Simulation summary

- B2 NiAl (Pm-3m): r2SCAN volume per atom 11.7 Å3/atom [observed: volume 11.96 Å³/atom (diffraction)]
- BaCuF4 (Cmc21), +2% uniaxial strain along [100]: PBEsol volume per atom 14.2 Å3/atom [observed: unstrained BaCuF4 (Cmc21): volume 14.46 Å³/atom (diffraction)]